- pyrite-type CdS2, Sb dopant on a S site, sublattice concentration 1/16: r²SCAN calculated widest band gap in the vicinity of the Fermi level 1.073 eV, calculated energy gap between occupied and unoccupied states 0.000 eV
- InGa3Se3S [P3m1, #156]: r2SCAN+D3(BJ) calculated widest band gap in the vicinity of the Fermi level 1.254 eV, calculated energy gap between occupied and unoccupied states 1.254 eV
- tetragonal silicon disulfide [I-42d, #122], neutral Si self-interstitial, supercell size: 30 atoms: LAK calculated widest band gap in the vicinity of the Fermi level 1.766 eV, calculated energy gap between occupied and unoccupied states 1.766 eV
- Ba2ZnTeO6 [I4/mmm, #139], Rb dopant on a Ba site, sublattice concentration 1/6: PBEsol (remark: doubtful) calculated widest band gap in the vicinity of the Fermi level 0.656 eV [experiment: undoped Ba2ZnTeO6 (12-layer polytype, R-3m): band gap = 3.52 eV (powder, UV-visible absorption)]
- Hf3S5Se [P3m1]: HSE06 calculated widest band gap in the vicinity of the Fermi level 1.317 eV, calculated energy gap between occupied and unoccupied states 1.317 eV [experiment: Hf3S5Se (alloy, P-3m1): band gap = 1.73 eV (300 K, optical absorption edge)]
- ordered CdSe0.375Te0.625 [Pm, #6]: PBE calculated widest band gap in the vicinity of the Fermi level 0.301 eV, calculated energy gap between occupied and unoccupied states 0.301 eV
- In2Ga5AlSe8 (indium gallium aluminum selenide) [P3m1, #156], Hg dopant on a Ga site (site 5 of 5), sublattice concentration 1/20: HSEsol calculated widest band gap in the vicinity of the Fermi level 0.947 eV, calculated energy gap between occupied and unoccupied states 0.000 eV
- Mg3S2Se [P3m1], Te substituting for S (site 2 of 2), 1 in 8: PBE0@PBE calculated widest band gap in the vicinity of the Fermi level 4.165 eV, calculated energy gap between occupied and unoccupied states 4.165 eV
- Zn3S2Se [P3m1, #156], In dopant on a Zn site (site 6 of 6), sublattice concentration 1/18: LDA (remark: doubtful: the moment doesn't fit the electron count, so bands are partly filled on this k-mesh) calculated widest band gap in the vicinity of the Fermi level 1.020 eV, calculated energy gap between occupied and unoccupied states 0.000 eV
- WMoS3Se [P3m1, #156]: PBEsol calculated widest band gap in the vicinity of the Fermi level 0.419 eV, calculated energy gap between occupied and unoccupied states 0.419 eV
- LaGaSc2O6 [R3]: BLYP calculated widest band gap in the vicinity of the Fermi level 4.290 eV, calculated energy gap between occupied and unoccupied states 4.290 eV
- Ge5Si [P3m1, #156], In dopant on a Si site, sublattice concentration 1/4: r²SCAN calculated widest band gap in the vicinity of the Fermi level 0.249 eV, calculated energy gap between occupied and unoccupied states 0.000 eV
- NaTaN2 (sodium tantalum nitride) [R-3m, #166], neutral vacant Ta site, supercell size: 28 atoms: HSE06 (remark: doubtful: the moment doesn't fit the electron count, so bands are partly filled on this k-mesh) calculated widest band gap in the vicinity of the Fermi level 1.617 eV, calculated energy gap between occupied and unoccupied states 0.000 eV, total spin magnetic moment of the cell 2 Bohr magnetons, largest on-site spin moment 0.366 Bohr magnetons
- InAlO3 [P63/mmc], P substituting for O (4-fold site), 1 in 18: r²SCAN calculated widest band gap in the vicinity of the Fermi level 1.670 eV, calculated energy gap between occupied and unoccupied states 0.000 eV
- KLaTi2O6 (potassium lanthanum titanium oxide) [Amm2, #38], F dopant on an O site (site 3 of 3), sublattice concentration 1/18: PBE+U calculated widest band gap in the vicinity of the Fermi level 2.402 eV, calculated energy gap between occupied and unoccupied states 0.000 eV
- BaCaW2O8 (barium calcium tungsten oxide) [I-4, #82], neutral vacant O site (site 1 of 2), supercell size: 24 atoms: HSE06@PBE calculated widest band gap in the vicinity of the Fermi level 3.136 eV, calculated energy gap between occupied and unoccupied states 2.561 eV